Simulation summary

| Compound | Space group | System | Method | Remark | Result | experiment |
|---|---|---|---|---|---|---|
| PtRh2Cu | Cmmm | - | HSE06 | - | lowest ω_opt(Γ) (< 0 if imaginary) 99.16 cm-1 | - |
| SrCa4CdS6 | C2/m | - | PBEsol | without LO-TO splitting | ω_max(Γ) 269 cm-1 | - |
| SrGeSn2O6 | Imm2 | - | PBEsol | doubtful: this method may have relaxed the cell to another structure than the given one; without LO-TO splitting | ω_max(Γ) 717 cm-1 | - |
| BeO | P63/m | - | LDA | - | atomic volume 8 Å^3/atom | BeO (P63mc): volume = 6.90 Å³/atom (diffraction) |
| BaMgOS | P6_3mc | in the BaCdOS lattice | r2SCAN+D3(BJ)-ATM | without LO-TO splitting | ω_max(Γ) 631 cm-1 | - |
| Y2Sc2AlN5 | Immm | - | PBEsol | - | calculated Eg (direct) 0.600 eV | - |
| NaSbW2O8 | I-4 | - | HSE06 | - | enthalpy of formation -1.9 eV atom⁻¹ | - |
| WRu3 | Pm-3m | - | r2SCAN | without LO-TO splitting | ω_max(Γ) 191 cm-1 | - |
| Mg2AsPS6 | R3 | - | rVV10 | - | elastic constant C13 8.58 GPa; elastic constant C33 35.19 GPa; elastic constant C44 7.66 GPa; polycrystalline Poisson's ratio ν (Hill average) 0.255 | - |
| BaSr2NiSi2O8 | P-3m1 | - | CAM-B3LYP | without LO-TO splitting | ω_max(Γ) 1029 cm-1 | - |
| BaSrYAsO6 | F-43m | - | MACE-MPA-0 (machine-learned potential) | - | lowest ω_opt(Γ) (< 0 if imaginary) -43.94 cm-1 | - |
| KLiMgS2 | I-4m2 | - | MACE-MPA-0+D3(BJ) (machine-learned potential) | - | enthalpy of formation -1.5 eV atom⁻¹ | - |